1. A15 AuZr3: PBEsol lattice constant a 5.450 Å, density 9.655 g/cm³, mean distance to the nearest neighbour 2.805 Å, mean distance from Zr to its 14 nearest neighbours 3.167 Å; vs experimental value: a = 5.482 Å (A15)
2. L10 PtNi: vdW-DF-C09 net magnetic moment 0.51 μB/atom; vs experimental value: Ni0.5Pt0.5 (alloy, Fm-3m): saturation moment per atom 0.22 μB (average moment per atom)